Computed values

Calculations on Hf2CuGe2 [C2/m, no. 12] with DFT (r2SCAN) yield a lattice constant a of 10.09 Å, a lattice parameter b of 3.845 Å, a lattice parameter c of 9.662 Å, a theoretical density of 11.25 g/cm3, a mean nearest-neighbor separation of 2.522 Å and a conventional unit cell angle β of 117.0 °. Calculations on La2YSb2 [P4/mbm, no. 127] with DFT (r2SCAN) yield a lattice constant a of 8.471 Å and a lattice parameter c of 4.444 Å. Calculations on a sheet of Ge4SSe2Te with DFT-PBEsol yield a lattice constant a of 3.961 Å, a lattice parameter b of 8.238 Å and a thickness t measured between outermost atomic centres of 2.905 Å. Calculations on Ca2CuO3 (dicalcium cuprate) [Immm, no. 71] with DFT (r2SCAN) yield a lattice constant a of 3.248 Å, a lattice parameter b of 3.785 Å and a lattice parameter c of 12.10 Å. Measurements on it find a = 3.259, b = 3.779, c = 12.239 Å (diffraction, on the paper's own axes). With DFT (r2SCAN), we obtain for AuGa [Pnma, no. 62] a lattice constant a of 6.086 Å, a lattice parameter b of 3.662 Å, a lattice parameter c of 6.365 Å, a theoretical density of 12.49 g/cm3, a mean nearest-neighbor separation of 2.600 Å and a minimum nearest-neighbour distance of 2.600 Å. Experimentally, it has a = 6.267, b = 3.421, c = 6.397 Å (diffraction, on the paper's own axes). Calculations on a substitutional Pt impurity at the Al site (site 4 of 4) in kyanite (Al2SiO5) (1/8 substitution) with hybrid DFT (HSE06) yield a lattice constant a of 5.692 Å, a lattice parameter b of 7.245 Å, a lattice parameter c of 7.923 Å, a doped-site bond distance d_avg, averaged over the 6 nearest neighbours of 2.080 Å and a volumetric strain based on volume per atom of 4.094 %. Calculations on CdIn11Ga4As12Sb4 [Cm, no. 8] with DFT (r2SCAN) yield a lattice constant a of 15.07 Å, a lattice parameter b of 17.01 Å and a lattice parameter c of 8.686 Å. With r2SCAN+rVV10, we obtain for a substitutional Ru impurity at the Bi site in rhombohedral bismuth(III) telluride [R-3m, no. 166] (1/14 substitution) a lattice constant a of 4.361 Å, a lattice parameter c of 31.01 Å, a doped-site bond distance d_avg, averaged over the 6 nearest neighbours of 2.724 Å and a volumetric strain based on volume per atom of -3.353 %. With r2SCAN+D3(BJ), we obtain for ordered PtS1.5Se0.25Te0.25 [P3m1, no. 156] a lattice constant a of 3.630 Å and a lattice parameter c of 20.50 Å. With DFT (r2SCAN), we obtain for Ba2SrCr2O8 [R3m, no. 160] a lattice constant a of 5.679 Å and a lattice parameter c of 20.97 Å. With DFT (r2SCAN), we obtain for a substitutional Lu impurity at the Ca site in matlockite-type calcium hydride chloride (1/8 substitution) a lattice constant a of 3.730 Å, a lattice parameter c of 7.261 Å, a doped-site bond distance d_avg, averaged over the 4 nearest neighbours of 2.117 Å and a volumetric strain based on volume per atom of 0.867 %. Calculations on a substitutional Sc impurity at the Ta site in A15 Ta3Au (x_Sc = 8.33%) with DFT (r2SCAN) yield a lattice constant a of 5.222 Å, a doped-site bond distance d_avg, averaged over the 14 nearest neighbours of 3.055 Å and a volumetric strain based on volume per atom of 0.689 %.